Simulation summary

According to DFT-PBEsol, Cu3AsSe4 (I-42m) (+0.5% biaxial strain in the (110) plane) has a mean atomic volume of 21.1 Å3/atom.
At the GFN1-xTB (tight binding) level, Cu8Hg (No. 139) shows a mean atomic volume of 14.9 Å3/atom.
At the DFT-HSE06 level, FeLuSi (No. 62) shows a mean atomic volume of 15.7 Å3/atom.
At the DFT-PBEsol level, MnS2Zn (No. 156) (↑↓↑↓ spin stacking of (10-10) planes) shows a mean atomic volume of 19.5 Å3/atom.
According to DFT-PBEsol, orthorhombic CaZrO3 (Pnma) (at 12 GPa) has a mean atomic volume of 11.9 Å3/atom. As measured, CaZrO3 (Pnma) at ambient pressure has a volume of 12.87 Å³/atom (diffraction).
According to r2SCAN+D3(BJ), C14H22CuN4 (P-1) (at 0.5 GPa) has a mean atomic volume of 7.8 Å3/atom. In the lab, C14H22CuN4 (P-1) at ambient pressure shows a volume of 8.91 Å³/atom (173 K, diffraction).
According to DFT-PBEsol, Be2NiPdO6 (R3) (remark: doubtful: it relaxed to a cell whose proportions differ from the given one's by over 8%) has a mean atomic volume of 8.6 Å3/atom.
At the SCAN+rVV10 level, PdSnSe4 (C2/m) (started as P-1) shows a mean atomic volume of 23.4 Å3/atom.
According to DFT-PBEsol, CoSn2 (cobalt distannide) (No. 140) (-1.5% uniaxial deformation along [001]) has a mean atomic volume of 17.6 Å3/atom. Measurements on unstrained CoSn2 (I4/mcm) find a volume of 18.42 Å³/atom (diffraction).
According to DFT-r2SCAN, BaRhO6I (P312) (remark: doubtful: two programs disagree under PBEsol) has a mean atomic volume of 15.3 Å3/atom.
At the MACE-MPA-0 (machine-learned potential) level, Sc3AlO (Pm-3m) (-1.5% biaxial strain in the (111) plane) shows a mean atomic volume of 16.6 Å3/atom.
At the HSE06+D3 level, tetradymite-type Bi2SeTe2 (-1.5% uniaxial deformation along [1-100]) shows a mean atomic volume of 32.4 Å3/atom.
According to LAK, cubic potassium niobium oxide has a mean atomic volume of 13.3 Å3/atom. In experiments on KNbO3 (P4mm), the volume is 12.98 Å³/atom (diffraction).
At the DFT-r2SCAN level, AuHfNi2Zr (No. 65) shows a mean atomic volume of 16.0 Å3/atom.
At the DFT-PBEsol level, CoRhSe4Ti (No. 8) shows a mean atomic volume of 17.0 Å3/atom.
At the PET-OMat-S (machine-learned potential) level, GdTe2 (P4/nmm) (+2% uniaxial strain along [001]) shows a mean atomic volume of 30.4 Å3/atom.